{"formula": "rhombohedral bismuth sulfide (Bi2S3)", "sg": "R-3m", "case": "+1.5% biaxial strain in the (0001) plane", "xc": "PET-MAD-S 1.6+D3(BJ) (machine-learned potential)", "remark": "without LO-TO splitting", "top zone-centre optical mode [cm⁻¹]": 266}
{"formula": "inverse perovskite Sr3SnO", "case": "-1% uniaxial strain along [110]", "xc": "PET-MAD-S 1.6 (machine-learned potential)", "remark": "without LO-TO splitting", "top zone-centre optical mode [cm⁻¹]": 263}
{"formula": "trigonal CSi3", "sg": "P3m1", "case": "+1% uniaxial strain along [0001], other dimensions held", "xc": "GFN1-xTB (tight binding)", "remark": "without LO-TO splitting", "top zone-centre optical mode [cm⁻¹]": 612}
{"formula": "hcp Ag", "sg": "P63/mmc", "case": "-0.75% biaxial strain in the (0001) plane", "xc": "PBE", "remark": "without LO-TO splitting", "top zone-centre optical mode [cm⁻¹]": 156}
{"formula": "Pb2ZrSnO6", "sg": "I4mm", "xc": "LDA", "remark": "without LO-TO splitting", "top zone-centre optical mode [cm⁻¹]": 807}
{"formula": "tetragonal niobium hydride (NbH)", "sg": "I4/mmm", "case": "-0.75% biaxial strain in the (001) plane", "xc": "r2SCAN", "remark": "without LO-TO splitting", "top zone-centre optical mode [cm⁻¹]": 1630}
{"formula": "Sb2SeTe2", "case": "sheet", "xc": "PBEsol", "remark": "without LO-TO splitting", "top zone-centre optical mode [cm⁻¹]": 186}
{"formula": "cubic barium zinc molybdenum oxide (Ba2ZnMoO6)", "sg": "Fm-3m", "case": "at 16 GPa", "experiment": "Ba2ZnMoO6 (Fm-3m) at ambient pressure: highest zone-centre phonon 785 cm⁻¹ (powder, Raman)", "xc": "PBEsol", "remark": "without LO-TO splitting", "top zone-centre optical mode [cm⁻¹]": 862}
{"formula": "orthorhombic nickel silicide (NiSi)", "sg": "Pmmn", "case": "-1.2% uniaxial strain along [010]", "experiment": "NiSi (Pnma): highest zone-centre phonon 398 cm⁻¹ (film, Raman scattering at room temperature)", "xc": "PBEsol", "remark": "without LO-TO splitting", "top zone-centre optical mode [cm⁻¹]": 415}
{"formula": "orthorhombic barium calcium titanium oxide (BaCaTi2O6)", "sg": "Amm2", "xc": "PBEsol", "remark": "without LO-TO splitting", "top zone-centre optical mode [cm⁻¹]": 788}
{"formula": "LaRhPb3", "sg": "I4mm", "xc": "SevenNet-0 (machine-learned potential)", "remark": "doubtful: it relaxed to a cell whose proportions differ from the given one's by over 8%; without LO-TO splitting", "top zone-centre optical mode [cm⁻¹]": 152}
{"formula": "hexagonal scandium thallium sulfide (ScTlS2)", "sg": "P63/mmc", "case": "+2% biaxial strain in the (10-10) plane, other dimensions held", "xc": "r2SCAN", "remark": "without LO-TO splitting", "top zone-centre optical mode [cm⁻¹]": 358}